First-principles data

Within HSE06, Cd₂Si₂PSbAs₂ (C2) (uniaxial strain ε = -1% along [010]) is found to have a unit cell dimension a of 12.47 Å, a cell parameter along the b axis of 5.902 Å, a lattice parameter c of 6.005 Å, a crystallographic density D_x of 4.925 g/cm³, an average distance from each atom to its closest neighbor of 2.402 Å and a shortest center-to-vertex distance in the Cd coordination polyhedron of 2.559 Å.

Within r2SCAN, cubic PbCsF₃ is found to have a mean electronic dielectric constant ε_∞ of 2.838, a static refractive index n(0) averaged over directions of 1.685 and an extraordinary minus ordinary refractive index of 0.000. Measurements on it find a refractive index of 1.599 (powder, at 589 nm, grain immersion).

Within LDA, YSi2 (P6/mmm) is found to have a lowest optical phonon frequency at Γ (imaginary shown as negative) of 138.3 cm-1.

Within EAM (force field), PtPd₄ (Fmmm) is found to have a highest Γ-point phonon frequency of the simulation cell of 212.1 cm-1.

Al₄FeCr₃ (P4/mmm) was studied in PBEsol (remark: not the ground state), where its mean density of states in a window of roughly ±0.2 eV centred on E_F equals 0.803 states/eV per atom, its spin polarisation near the Fermi level equals -32.80 %, its modulus of rigidity (Hill average) equals 92.36 GPa, its VRH Young's modulus equals 227.5 GPa, its elastic stiffness coefficient c11 equals 211.8 GPa and its elastic stiffness coefficient c12 equals 100.5 GPa.

ZnCdO₂ (Pmc2₁) was studied in PET-OMat-S (machine-learned potential), where its average lattice thermal conductivity at 300 K equals 10.62 W m⁻¹ K⁻¹ and its κ_l,avg (300 K, no isotope scattering) equals 11.15 W m⁻¹ K⁻¹.

LaHBrI (R3m) was studied in LDA, where its lowest optical phonon frequency at Γ (imaginary shown as negative) equals 86.08 cm-1.

GaTiSc₂C (P4/mmm) was studied in HISS, where its lowest optical phonon frequency at Γ (imaginary shown as negative) equals 130.5 cm-1.

Within B3PW91, delafossite AgAlO2 (R-3m) is found to have a theoretical bandgap energy of 3.18 eV. As measured, AgAlO2 (R-3m) has an optical gap of 3.6 eV (powder, diffuse reflectance).

NaAuBaTeSe (P2) (-0.8% uniaxial strain along [010]) was studied in PBEsol, where its theoretical bandgap energy equals 1.80 eV.

Ca3ZnSn2 (P4/mmm) was studied in SevenNet-l3i5 (machine-learned potential), where its modulus of rigidity (Hill average) equals 9.08 GPa, its VRH Young's modulus equals 25.19 GPa, its elastic stiffness coefficient c11 equals 43.91 GPa, its elastic stiffness coefficient c12 equals 32.28 GPa, its elastic stiffness coefficient c13 equals 35.28 GPa and its elastic stiffness coefficient c33 equals 42.32 GPa.

WAlO4 (Cmmm) (+1.2% biaxial strain in the (010) plane) was studied in HSE06, where its theoretical bandgap energy equals 0.00 eV.